Simulation summary

With r²SCAN, we obtain for CoMn$_2$N in P$\bar{6}$m2, no. 187 (on the lattice of Mn2IrN) a calculated energy band gap of 0.0 eV.

With GW (G₀W₀@r2SCAN), we obtain for GaAl2B2As5 in R3m a calculated energy band gap of 1.1 eV.

Calculations on SrInAlS4 in P4/nbm with N12 yield a calculated energy band gap of 2.3 eV.

With HSE, we obtain for scheelite-type WBaO$_4$ in I4$_1$/a, no. 88 (+6.75% shear strain between [001] and [110]) a calculated energy band gap of 6.3 eV.

With PBEsol+SOC, we obtain for MnIr2Sn in Fm-3m (on the lattice of MnIr2Ga) a calculated energy band gap of 0.0 eV.

With GGA-PBEsol, we obtain for MgTaCo2 in Fm-3m (on the lattice of MgZrCo2) a calculated energy band gap of 0.0 eV.

With PBEsol+SOC, we obtain for EuCd$_2$Sb$_2$ in P$\bar{3}$m1, no. 164 a calculated energy band gap of 0.0 eV. When EuCd2Sb2 (P-3m1) is measured, the band gap is 0.52 eV (4 K, infrared transmission edge).

With BEEF-vdW, we obtain for ordered Pt$_2$CuIn$_{0.5}$Ga$_{0.5}$ in P4/mmm, no. 123 a calculated energy band gap of 0.0 eV.

With GGA-PBEsol, we obtain for CrHf$_4$N$_5$ in R$\bar{3}$m, no. 166 a calculated energy band gap of 0.0 eV.

With RS-DDH, we obtain for P$_4$SO$_6$ in P2$_1$/c, no. 14 a calculated energy band gap of 6.0 eV.

Calculations on ordered Cd$_{0.75}$Zn$_{0.25}$S$_{0.75}$Te$_{0.25}$ in P3m1, no. 156 (at 4 GPa) with TPSSh yield a calculated energy band gap of 0.6 eV.

Calculations on Ti2Nb2Cr6CoNi in P2/m with HSEsol yield a calculated energy band gap of 0.0 eV.

With r²SCAN, we obtain for InAlBaPo$_4$ in P422, no. 89 a calculated energy band gap of 0.9 eV.

With PBEsol+DMFT, we obtain for GaFe$_6$Ta in P4/mmm, no. 123 (+1.5% uniaxial strain along [001]) a calculated energy band gap of 0.0 eV.

With HSE, we obtain for TiHfCa$_3$O$_7$ in I4mm, no. 107 (at 8 GPa) a calculated energy band gap of 3.4 eV.

With LAK, we obtain for Fe$_2$MgSr$_3$O$_9$ in P$\bar{3}$m1, no. 164 (-1.5% biaxial strain in the (0001) plane) a calculated energy band gap of 0.6 eV.